Simulation summary

According to HSE06@PBE, the (010) surface plane of monoclinic SnGeO4 in P2_1/c, no. 14 (film thickness 9.4 Å) has a theoretical band gap E_g of 3.1 eV.
At the r²SCAN+rVV10 level, the (110) surface plane of orthorhombic Ga3AsN2 in Cmc2_1, no. 36 (film thickness 10.3 Å) shows a theoretical band gap E_g of 1.5 eV.
At the HSE03 level, the (100) surface plane of orthorhombic titanium orthosilicate in Cmmm, no. 65 (film thickness 15.6 Å) shows a theoretical band gap E_g of 2.2 eV.
As measured, bulk HfSiO4 (amorphous) has a band gap of 6.0 eV. At the PBE0@PBE level, the (110) surface of HfSiO4 in I41/amd (4.7 Å film) shows a theoretical band gap E_g of 6.5 eV.
At the PBEsol0 level, monoclinic Cd2Zn4S3TeSe2 in Cm, no. 8 shows a theoretical band gap E_g of 1.9 eV.
According to HSE06@PBE, the (010) surface of HgP4 in P21/c (13.0 Å film) has a theoretical band gap E_g of 1.0 eV.
Experimentally, As2Se3 (amorphous) has an optical gap of 1.73 eV (300 K, bulk glass). According to PBEsol, As2Se3 in R-3m (remark: doubtful: the gap is so narrow that the bands may be crossed or inverted) has a theoretical band gap E_g of 0.1 eV.
According to PBE+rVV10L, monoclinic YBi2SbS6 in Cm, no. 8 has a theoretical band gap E_g of 1.0 eV.
At the HSE06@PBE level, monoclinic InAl3Ga2N6 in Pm, no. 6 shows a theoretical band gap E_g of 3.0 eV.
According to PBE0@PBE, the (101) surface plane of tetragonal CaCdF4 in P4/mmm, no. 123 (film thickness 12.7 Å) has a theoretical band gap E_g of 7.0 eV.
According to r2SCAN, tetragonal bismuth oxytelluride in I4/mmm, no. 139 (remark: doubtful: the gap is so narrow that the bands may be crossed or inverted) has a theoretical band gap E_g of 0.1 eV.
When Al0.5In0.5N (alloy, wurtzite, P63mc) is measured, the optical gap is 2.56 eV (film, sputtered on sapphire, degenerate n-type 10^20-10^21 cm-3, Burstein-Moss shifted). According to SCAN, InAlN2 in Cm has a theoretical band gap E_g of 1.6 eV.
As measured, Ti3Se4 (C2/m) has a band gap of 0 eV (metallic, no gap). At the PBE level, Ti3Se4 in P63/m shows a theoretical band gap E_g of 0.0 eV.
According to HSE06@PBE, the (001) surface of MgC2 in I4/mmm (16.9 Å film) has a theoretical band gap E_g of 3.2 eV.
At the PBEsol level, the (11-20) surface plane of rhombohedral InBP2 in R3m, no. 160 (film thickness 7.3 Å) shows a theoretical band gap E_g of 0.5 eV.
As measured, SiO2 (P42/mnm) has an optical gap of 8.75 eV (single crystal, 290 K, optical absorption threshold). According to HSE06@PBE, stishovite (silicon(IV) oxide) in P4_2/mnm, no. 136 has a theoretical band gap E_g of 7.2 eV.
According to PBEsol+SOC, a (001)-oriented film of ScAu2 (thickness ≈ 13 Å) has a theoretical band gap E_g of 0.0 eV.
At the PBE level, the (100) surface plane of orthorhombic NaBiSSe in Pmn2_1, no. 31 (film thickness 6.3 Å) shows a theoretical band gap E_g of 1.1 eV.
According to r2SCAN, monoclinic Al6P4SbAs in Cm, no. 8 has a theoretical band gap E_g of 1.4 eV.
At the PBE0@PBE level, the (010) surface of GaAlN2 in Pmc21 (5.4 Å film) shows a theoretical band gap E_g of 4.3 eV.
At the PBEsol level, PtNi3Al4 in Cmmm shows a theoretical band gap E_g of 0.0 eV.
According to vdW-DF-cx, WSTe in Pm has a theoretical band gap E_g of 0.0 eV.
At the HSE06@PBE level, the (110) surface plane of orthorhombic Al2PAs in Pmn2_1, no. 31 (film thickness 13.6 Å) shows a theoretical band gap E_g of 2.3 eV.
At the PBE level, cubic K2AgInBr6 in Fm-3m, no. 225 (remark: doubtful: so small a gap may close between the k-points) shows a theoretical band gap E_g of 0.0 eV.